DFT results

PBE+D3(BJ) predicts that a two-dimensional crystal of ordered In$_{0.5}$Ga$_{0.5}$S (P$\bar{3}$m1) (layer count 1) has a calculated direct gap E$_g$,dir of 2.121 eV.

DFT (PBEsol) gives Na2Li2InVO6 (Cm) a ρ$_{calc}$ of 3.099 g/cm³, an average distance from each atom to its closest neighbor of 1.852 angstrom, a cell parameter a of 6.130 angstrom, a length of lattice vector b of 10.62 angstrom, a length of lattice vector c of 5.297 angstrom and a β angle of the conventional unit cell of 92.19 °.

AM05 gives the LiVO$_2$ (11$\bar{2}$0) surface (R$\bar{3}$m) (5.5 Å thick) a γ$_{surf}$ of 1.31 J/m^2.

DFT (PBEsol) gives a neutral Hf vacancy in Hf2TiN3 (I4/mmm) (30-atom cell) an average displacement of first-nearest-neighbor atoms away from the defect site of 0.086 angstrom and a largest displacement magnitude among host-lattice atoms of 0.138 angstrom.

DFT (PBEsol) predicts that Cd$_2$HgS$_2$Se (P3m1) has a calculated energy gap between occupied and unoccupied states of 0.042 eV.

PBE0@PBE predicts that beta-Ga2O3 (C2/m) has a calculated direct gap E$_g$,dir of 4.750 eV. In the lab, it shows a smallest direct gap of 4.9 eV (β, ARPES).

r2SCAN meta-GGA predicts that the (11-20) surface of InGaN2 (R-3m) (6.3 Å film) has an average distance from each atom to its closest neighbor of 2.009 angstrom, a slab thickness d between the centres of the outermost atoms of 5.074 angstrom and a shortest nearest-neighbor distance of 1.921 angstrom.

DFT (PBEsol) predicts that the MgHg$_2$S$_2$Se (11$\bar{2}$0) surface (P3m1) (4.2 Å thick) has an electron affinity (EA) of 3.69 eV.

DFT-LDA predicts that a neutral Zn-site vacancy in ordered Mg$_{0.5}$Zn$_{0.5}$O (R$\bar{3}$m) (supercell size: 28 atoms) (remark: doubtful) has a net spin magnetisation per cell of 0.402 μ_B and a max. atomic spin moment m$_s$ of 0.026 μ_B.

DFT-LDA gives the (110) surface of WMo (Cmme) (5.1 Å film) an electronic density of states near the Fermi level (within about 0.2 eV) of 0.998 states/eV per atom.

optB88-vdW gives a neutral W-site vacancy in WMoGe$_2$Si$_2$ (P4mm) (24-site supercell, all Δμ = 0 relative to the elemental phases) (remark: doubtful: it includes the strain energy of another functional's geometry) an E$_{form}$ of 2.06 eV.

SevenNet-l3i5 (machine-learned potential) gives a neutral Ni-on-Ta antisite in TiTaNi4 (F-43m) (24-atom cell, from the pure elements) an E$_{form}$ of 0.22 eV.

r2SCAN meta-GGA predicts that Sn4SeSO6 (R3m) (remark: doubtful) has an orientationally averaged effective hole mass (harmonic average) of 1.593 m₀.

DFT (PBEsol) gives L12 FeCu$_3$ (remark: not the ground state) a G$_H$ of 36.57 GPa, a modulus of elasticity (Hill average) of 102.1 GPa, a highest Γ-point phonon frequency of the simulation cell of 254.0 1/cm, a max. atomic spin moment m$_s$ of 2.552 μ_B and a ν$_H$ of 0.396.

EAM (force field) gives L12 AuCu$_3$ (Pm$\bar{3}$m) a mean atomic volume of 13.0 Å³ per atom. Experimentally, AuCu3 (Pm-3m) has a volume of 13.08 Å³/atom (diffraction).

DFT (PBE) gives Na substituting for Sr in Sr2LaFeO6 (R-3) (1 in 6) a cell parameter a of 5.936 angstrom, a length of lattice vector c of 13.91 angstrom, an avg. dopant–NN distance (6 neighbors) of 2.552 angstrom and a volumetric strain based on volume per atom of -0.685 %.

GW (G0W0 from PBE) predicts that tetragonal NaNbO3 (P4/mbm) has a calculated band gap of 2.69 eV. Experimentally, NaNbO3 (Pbcm) has a band gap of 3.4 eV (photoconductivity).

HSE03 predicts that an Ag-on-Mg substitution (site 1 of 3) in Mg$_4$H$_7$F (Amm2) (1 out of 8) has a calculated largest E$_g$ near the Fermi energy of 2.642 eV, a calculated energy gap between occupied and unoccupied states of 0.948 eV, a net spin magnetisation per cell of 1 μ_B and a max. atomic spin moment m$_s$ of 0.276 μ_B.

DFT (PBE) gives a neutral S-on-Se antisite (next to 3 Nb) in WNbS2Se2 (P3m1) (24-atom cell) (remark: doubtful) an electronic density of states near the Fermi level (within about 0.4 eV) of 0.382 states/eV per atom.

HSE06 hybrid DFT predicts that an In-on-B substitution (site 1 of 3) in B$_3$Al$_4$NAs$_6$ (Cm) (1 out of 9) has a calculated largest E$_g$ near the Fermi energy of 0.695 eV and a calculated energy gap between occupied and unoccupied states of 0.695 eV.

r2SCAN meta-GGA predicts that Pt9Ga2Sn (P-3m1) (remark: doubtful: it includes the strain energy of another functional's geometry) has a Pt$_3$Ga–Pt$_3$Sn mixing energy (Pm$\bar{3}$m endmembers as reference) of -0.924 meV per atom.

DFT (PBEsol) predicts that KInS$_2$ (I$\bar{4}$2d) has a cell parameter a of 7.160 angstrom, a length of lattice vector c of 8.772 angstrom, a ρ$_{calc}$ of 3.220 g/cm³, an average distance from each atom to its closest neighbor of 2.623 angstrom and a shortest nearest-neighbor distance of 2.461 angstrom.

DFT (PBE) predicts that the (100) surface of NbV (Cmmm) (9.6 Å film) has an average distance from each atom to its closest neighbor of 2.597 angstrom, a slab thickness d between the centres of the outermost atoms of 7.847 angstrom and a shortest nearest-neighbor distance of 2.507 angstrom.

vdW-DF-cx predicts that TiTaSi$_4$ (Amm2) has an electronic density of states near the Fermi level (within about 0.2 eV) of 0.425 states/eV per atom.